CuZn2GaS4 (Pmn21)
functional: r2SCAN
volume: 19.1 Å³ per atom
lab value: CuZn2GaS4 (I-42m): volume 19.03 Å³/atom (299 K, diffraction)

Ac3Ir (P-3m1, #164)
functional: linear response in r2SCAN
electron-phonon coupling λ in r2SCAN: 0.77

Li4ZnO3 (I-4m2)
functional: HSE06
calculated least direct gap: 4.90 eV

ZrPtP (P-6m2)
functional: r2SCAN
formation energy: -1.22 eV per atom

BiSbAs (P3m1, #156)
functional: r2SCAN+rVV10
magnetic moment: 0.00 μB per atom

BaMg2Sb2 (P-3m1), temperature: 300, grain: 50
functional: Boltzmann equation in PET-MAD, on a structure that the potential relaxed and DFT didn't
share of the lattice thermal conductivity that is tunnelling between modes at 300 K by the Boltzmann equation in a learned potential: 1 %
share of the heat-carrying phonons' scattering that is by four-phonon collisions at 300 K by the Boltzmann equation in a learned potential: 12 %
free path beyond which half of the heat is carried at 300 K by the Boltzmann equation in a learned potential: 40.2 nm
mean lattice thermal conductivity in grains of 50 nm at 300 K by the Boltzmann equation in a learned potential: 3.13 W/(m K)

KSeO2F (Pnma, #62)
functional: r2SCAN+rVV10
density: 3.19 g/cm³
energy above competing phases: -13 meV/atom
cohesive energy: 3.73 eV/atom

Ca2Cu (I4/mmm, #139)
functional: r2SCAN
density: 2.80 g/cm³
energy above competing phases: 78 meV/atom
cohesive energy: 2.69 eV/atom
states at Fermi level: 0.82 per eV per atom

NaC4N3 (P-1, #2)
functional: r2SCAN
electronic permittivity by r2SCAN: 2.40

IrTe2 (C2/m)
functional: r2SCAN
formation energy: -0.34 eV per atom

HfF4 (I41/amd, #141), temperature: 300
functional: Boltzmann equation in PET-MAD, on a structure that the potential relaxed and DFT didn't
mean lattice thermal conductivity at 300 K by the Boltzmann equation in a learned potential: 3.35 W/(m K)
lattice thermal conductivity in its best direction at 300 K by the Boltzmann equation in a learned potential: 3.87 W/(m K)
lattice thermal conductivity in its worst direction at 300 K by the Boltzmann equation in a learned potential: 2.31 W/(m K)
ratio of the best direction's lattice thermal conductivity to the worst's at 300 K by the Boltzmann equation in a learned potential: 1.68
mean lattice thermal conductivity with one isotope of each element at 300 K by the Boltzmann equation in a learned potential: 3.36 W/(m K)
mean width of the phonons, as a share of their frequency, at 300 K by the Boltzmann equation in a learned potential: 4.4 %

NbRu3H (Pm-3m, #221)
functional: r2SCAN
phonon-limited resistivity at 300 K along the best direction in r2SCAN: 11.40 μΩ cm

NaSrGaH6 (F-43m)
functional: r2SCAN+rVV10
volume: 15.0 Å³ per atom

ordered TiSb0.5P0.5 (P63/mmc, #194)
functional: PBEsol
phonon-limited resistivity at 300 K: 28.7 μΩ cm

LiRhS2 (R-3m, #166)
functional: r2SCAN
density: 4.54 g/cm³
energy above competing phases: 47 meV/atom
cohesive energy: 4.16 eV/atom

LiAgTe (F-43m, #216)
functional: HSE06
calculated least direct gap: 1.61 eV
density: 5.56 g/cm³
energy above competing phases: -16 meV/atom